Simulation summary

InSnSb [P63mc] / PET-MAD-S 1.6 (machine-learned potential) / softest optical mode frequency at q = 0 (negative if unstable): 42.74 1/cm
RbCdYBr5Cl [P1] / LAK (remark: doubtful) / harmonic average of the effective mass of holes over crystal directions: 3.646 m_0
NiCuAl [Imm2] / GGA-PBEsol / heat of formation: -0.36 eV/atom
ordered Sn0.1Si0.4Ge0.5 [R3m] / GGA-PBEsol / cell volume per atom: 22.6 Å^3/atom
SrO2 [Cmcm] / HSE06 hybrid DFT / calculated bandgap energy: 4.46 eV
Ni2P [I4/mcm], at 8 GPa / HSE06 hybrid DFT / cell volume per atom: 10.6 Å^3/atom; vs experimental value: Ni2P (P-62m) at ambient pressure: volume = 11.17 Å³/atom (diffraction)
HfSnO4 [Cmmm], -3% biaxial strain parallel to (001) / GLLB-SC / calculated direct band gap: 5.247 eV
MgCa2S3 [Immm] / r2SCAN+SOC / harmonic average of the effective mass of holes over crystal directions: 0.566 m_0
TiPt2S3Se3 [Cm], -0.75% biaxial strain in the (001) plane / PBEsol+DMFT / max. long-lived d moment (PM state): 0.000 μ_B / maximum short-time (τ = 0) d-shell moment: 1.476 μ_B
ordered Hf0.5Ti0.5Fe2 [F-43m] / GAM (remark: doubtful) / density of electronic states g(E) within roughly 0.2 eV on either side of the Fermi level: 0.541 states/eV per atom / spin polarization near EF: -8.62 % / largest atomic spin magnetic moment: 2.468 μ_B
AgInSn2 [P4/mmm] / GGA-PBEsol / cell volume per atom: 23.6 Å^3/atom
Sc2BaSnO6 [R3] / MACE-MPA-0 (machine-learned potential) / single-crystal elastic constant C44: 45.55 GPa / Poisson's ratio (Voigt–Reuss–Hill average): 0.299 / longitudinal sound velocity vl (polycrystalline): 6.187 km s⁻¹ / transverse acoustic velocity vT in polycrystalline form: 3.313 km s⁻¹ / Debye temperature from elastic wave velocities: 457.9 K
TaNb2Pt3 [P4/mmm] / HISS / density of electronic states g(E) within roughly 0.2 eV on either side of the Fermi level: 0.377 states/eV per atom
LaPdAs [I4_1md] / rev-vdW-DF2 / heat of formation: -1.22 eV/atom
Ti2Mo2Ru [I4/mmm] / GGA-PBEsol / single-crystal elastic constant C33: 391.8 GPa / single-crystal elastic constant C44: 90.68 GPa / Poisson's ratio (Voigt–Reuss–Hill average): 0.289 / longitudinal sound velocity vl (polycrystalline): 6.497 km s⁻¹ / transverse acoustic velocity vT in polycrystalline form: 3.541 km s⁻¹ / Debye temperature from elastic wave velocities: 478.6 K
HfNi2Si2 [I4/mmm] / r2SCAN meta-GGA / ab-plane electron-phonon resistivity at room temperature: 15.61 micro-ohm cm / phonon contribution to the c-axis resistivity at room temperature: 8.398 micro-ohm cm / dimensionless electron–phonon coupling λel-ph: 0.302 / electronic mean free path at room temperature: 8.733 nm
Rb3Cr3Se5S [Cm] / HSE06 hybrid DFT / heat of formation: -1.07 eV/atom
ScZnPO [R-3m] / MACE-MPA-0+D3(BJ) (machine-learned potential) / cell volume per atom: 14.4 Å^3/atom
GaCuO2 [C2/m] / PBEsol0 / calculated bandgap energy: 3.16 eV; vs experimental value: GaCuO2 (delafossite): optical gap = 3.6 eV (direct absorption edge)
Zn2SnTe2Se2 [P2] / HISS+SOC / calculated bandgap energy: 0.79 eV
Sr2Zn3NiSi4N2 [C222] / rVV10 (remark: doubtful: it includes the strain energy of another functional's geometry) / heat of formation: -0.47 eV/atom
Ti4InN2S [P-6m2] / GGA-PBEsol / bulk elastic modulus: 170 GPa
AgGaGeSe4 [I-4], lattice parameters set to AgGaSiSe4 values / GGA-PBEsol (remark: doubtful) / ⟨ε∞⟩: 9.887 / isotropically averaged refractive index n(λ → ∞): 3.144
Ti3Te5Se [R3] / HSE06 hybrid DFT / calculated bandgap energy: 0.00 eV